Computed values

At the r2SCAN meta-GGA level, TaMoC2 (space group P-3m1) shows an average volume per atom of 11.1 Å^3/atom.
At the GGA-PBE level, CdZnO2 (space group P3m1) (remark: without LO-TO splitting) shows a highest-frequency Γ mode without LO–TO splitting of 509 cm⁻¹.
According to PET-OMAD-S (machine-learned potential), Ti4NbN5 (space group R-3m) has a heat of formation of -1.81 eV per atom.
At the GFN1-xTB (tight binding) level, ordered PbS0.2Se0.8 (space group Immm) shows an average volume per atom of 25.4 Å^3/atom.
At the rSCAN level, NiAgCu2 (space group R-3m) (remark: doubtful: it includes the strain energy of another functional's geometry) shows a heat of formation of 0.15 eV per atom.
According to DFT-LDA, MnFeNi6 (space group P4/mmm) (ε_[001] = +2%, uniaxial) has a calculated electronic band gap of 0.00 eV.
At the GLLB-SC level, ordered Ga0.5Al0.5Sb (space group P3m1) shows a harmonic mean of the directional hole effective masses of 0.119 m0.
According to HSE06@PBE, cotunnite strontium fluoride has a calculated electronic band gap of 9.11 eV.
According to WC, AlSn (space group P-6m2) has an electronic DOS in a window of about ±0.2 eV centered on the Fermi energy of 0.411 states/eV per atom.
According to DFT-LDA, Pb2ScTaO6 (lead scandium tantalate) (space group P4/mmm) has a heat of formation of -2.68 eV per atom.
At the GGA-PBEsol level, La3TaO7 (space group C2221) shows an average volume per atom of 14.9 Å^3/atom.
According to EAM (force field), B2 TiCo (space group Pm-3m) has an average volume per atom of 14.2 Å^3/atom.
At the PW91+SOC level, an ultrathin sheet of MoTe2 (molybdenum ditelluride) shows a calculated direct band gap of 1.068 eV.
According to PBE+D3(BJ), WS2 (space group P63/mmc) (+3.6% biaxial strain in the (0001) plane, other dimensions held) has a mean nearest-neighbour (NN) spacing of 2.434 Å, a shortest bond length from W to its first coordination sphere of 2.434 Å and a longest W bond length in the first coordination shell of 2.434 Å.
According to GGA-PBEsol, fluorite-type Al2Cu (space group Fm-3m) (+3% biaxial strain in the (001) plane) has a ρ of 3.995 g/cm³, a mean nearest-neighbour (NN) spacing of 2.514 Å, a shortest bond length from Al to its first coordination sphere of 2.514 Å, a longest Al bond length in the first coordination shell of 2.514 Å and an εzz (z normal to the (001) plane) of -2.076 %. In the lab, unstrained Al2Cu (θ, I4/mcm) shows a density of 4.36 g/cm³.
At the GGA-PBEsol level, BPO4 (boron phosphate) (space group I-4) (under 15 GPa) shows a ρ of 3.353 g/cm³, a mean nearest-neighbour (NN) spacing of 1.466 Å and a shortest B nearest-neighbor distance of 1.451 Å. As measured, BPO4 (tetragonal, I-4) has a density of 2.807 g/cm³ (X-ray density, hydrothermally grown).
At the AM05 level, an ultrathin sheet of RuFeCl6 shows a net magnetic moment μ of 0.73 μ_B/atom.
According to GGA-PBE, rock-salt cesium bromide has an electron band mass of 0.39 m0.
At the GW (G₀W₀@PBEsol) level, ZrTiO4 (space group Cmmm) (-0.8% biaxial strain in the (100) plane) shows a calculated direct band gap of 3.792 eV. Measurements on unstrained ZrTiO4 (alloy, Pbcn) find a band gap of 3.65 eV (diffuse reflectance at room temperature).
At the SevenNet-0 (machine-learned potential) level, Mg2ZnO3 (space group I4/mmm) (ε_[100] = -0.8%, uniaxial) shows a total energy per atom referenced to zero strain of 0.462 meV/atom and a tension-positive uniaxial stress of -1.848 GPa.
According to PBEsol+U, Eu3CdO4 (space group Pm-3m) has a net magnetic moment μ of 2.60 μ_B/atom.
According to Stillinger-Weber (force field), ordered CdS0.5Se0.5 (space group R3m) ((0001) plane strained biaxially by +1%) has a total energy per atom referenced to zero strain of 2.023 meV/atom and a half-trace of the in-plane stress tensor (compression negative) of 1.218 GPa.
According to PBEsol+D3, CaZn3O4 (space group P3m1) has a calculated electronic band gap of 1.03 eV.
According to rSCAN, InScO3 (space group R3c) (on the lattice of InGaO3) has a calculated electronic band gap of 4.03 eV.
According to GGA-PBE, ordered HgSe0.25Te0.75 (space group P3m1) has an isotropic shear modulus μ (Hill approximation) of 12.38 GPa, an aggregate Young's modulus Y (VRH) of 33.25 GPa, a C11 of 52.61 GPa, a C12 of 29.93 GPa, a C13 of 22.17 GPa and a C33 of 63.59 GPa.
According to GGA-PBE, Au2AsPO8 (space group C2) ((001) plane strained biaxially by +1%) has a calculated electronic band gap of 1.68 eV.
According to GW (G₀W₀@PBE), marcasite FeS2 (space group Pnnm) (-0.8% uniaxial strain along [001]) (remark: doubtful: the k-points may have missed a band edge, or a crossing of bands) has a calculated electronic band gap of 0.79 eV.
According to r2SCAN meta-GGA, CdZrO3 (space group R3c) has a heat of formation of -2.71 eV per atom.
At the PET-OMat-S (machine-learned potential) level, BaSrTi2O6 (space group Imm2) shows an average volume per atom of 13.0 Å^3/atom.
According to GGA-PBEsol, CaAgGe (space group P-62m) has a heat of formation of -0.46 eV per atom.
At the GGA-PBEsol level, Bi2TiAlO6 (space group Amm2) shows an average volume per atom of 11.8 Å^3/atom.
According to GGA-PBE, MnZn3 (space group P4/mmm) ((100) plane strained biaxially by +0.75%) has a calculated electronic band gap of 0.00 eV.